Computed values

Tl2SiSe3 (P-1), -1.6% biaxial strain in the (001) plane / HSE06 / a-axis length: 7.004 Å / cell parameter along the b axis: 6.979 Å / cell parameter along the c axis: 8.924 Å / mass density: 6.076 g/cm3 / average nearest-neighbor distance: 2.548 Å / d_min(Si–first shell): 2.232 Å [experimental value: Tl2SiSe3 (P-1): a = 6.875, b = 6.866, c = 8.731 Å (X-ray diffraction, on the paper's own axes); unstrained Tl2SiSe3 (triclinic, P-1): density = 6.49 g/cm³ (X-ray density)]
orthorhombic AgCNS (Pnnm, no. 58), (001) in-plane biaxial strain of +0.75% / HSE06 / a-axis length: 7.255 Å / cell parameter along the b axis: 11.57 Å / cell parameter along the c axis: 4.251 Å / mass density: 3.088 g/cm3 / average nearest-neighbor distance: 1.546 Å / d_min(C–first shell): 1.158 Å [experimental value: AgCNS (Pnnm): a = 7.043, b = 11.219, c = 4.083 Å (diffraction, on the paper's own axes); unstrained AgCNS (C2/c): density = 3.746 g/cm³]
ScAl2N3 (P-6m2), -1.5% uniaxial strain along [1-100] / HSE06 / a-axis length: 3.437 Å / cell parameter along the c axis: 12.73 Å / mass density: 3.553 g/cm3 / average nearest-neighbor distance: 1.986 Å / d_min(Al–first shell): 1.970 Å / distance from aluminum to the furthest atom in its first coordination sphere: 2.189 Å
orthorhombic SbSc3Te2 (Immm, no. 71) / r²SCAN / a-axis length: 4.165 Å / cell parameter along the b axis: 5.874 Å / cell parameter along the c axis: 12.52 Å / mass density: 5.548 g/cm3 / average nearest-neighbor distance: 2.904 Å